Experiment gives unstrained AsLiMn (tetragonal, antiferromagnetic, P4/nmm) an ordered moment of 3.72 μB (for Mn, 1.6 K, neutron powder diffraction). Calculations on AsLiMn (No. 129) (+1% biaxial strain in the (100) plane, other dimensions held) with DFT-PBEsol yield a maximum local spin moment of 3.477 Bohr magnetons, a strain energy Es of 1.108 meV atom⁻¹ and a half-trace of the in-plane stress tensor (compression negative) of 1.217 GPa.

In experiments on unstrained Ni2GeO4 (cubic, Fd-3m), the ordered moment is 2.2 μB (for Ni, 4.2 K). Calculations on Ni2GeO4 (Fd-3m) (+3% uniaxial strain along [110], other dimensions held) with PBEsol+U yield a maximum local spin moment of 1.737 Bohr magnetons.

Calculations on InFeB2O6 (R-3) (spins parallel) with DFT-r2SCAN yield a maximum local spin moment of 4.155 Bohr magnetons.

Calculations on As₂BaO₈V (No. 12) (+1% biaxial strain in the (001) plane) with MVS yield a maximum local spin moment of 1.015 Bohr magnetons.